PdMnAc2O6 (Fm-3m, #225)
functional: HSE
volume: 12.7 Å³ per atom

HfPbN2 (P4/nmm, #129)
functional: r²SCAN
volume: 16.1 Å³ per atom

Zr2Be4H3 (P-6m2)
functional: GGA-PBE
volume: 9.2 Å³ per atom

yttrium nitride (P6_3/mmc, #194)
functional: GGA-PBE
volume: 17.3 Å³ per atom
expt.: YN (Fm-3m): volume = 14.50 Å³/atom (diffraction)

FeRhF8 (C2/m)
functional: r²SCAN
volume: 15.4 Å³ per atom

Cr3Ni3Cs4S8 (Cmm2, #35)
functional: GGA-PBE
volume: 26.7 Å³ per atom

ScCu3S3 (P2_1/m, #11)
functional: HSE
volume: 16.9 Å³ per atom

Ta4Pb3O13 (R3m, #160)
functional: GGA-PBE
volume: 15.2 Å³ per atom

KNO3 (R3m)
functional: r²SCAN
volume: 15.1 Å³ per atom
expt.: volume = 15.92 Å³/atom (diffraction)

GaZnFe6 (P4/mmm, #123)
functional: r²SCAN
volume: 12.1 Å³ per atom

Y2LuH4 (Immm, #71)
functional: r²SCAN
volume: 14.7 Å³ per atom

Cu3Nd3Sb4 (I-43d, #220)
functional: r2SCAN+rVV10
volume: 22.8 Å³ per atom

BaTeS3 (Pnma, #62)
functional: GGA-PBE
volume: 29.2 Å³ per atom

HgPbF4 (I4_1/amd, #141)
functional: optB86b-vdW
volume: 15.9 Å³ per atom

lithium potassium sulfate (P6_3, #173)
functional: HSE
volume: 14.4 Å³ per atom
expt.: volume = 14.12 Å³/atom (diffraction)

Al2PbS4 (Cccm, #66)
functional: r2SCAN+rVV10
volume: 22.9 Å³ per atom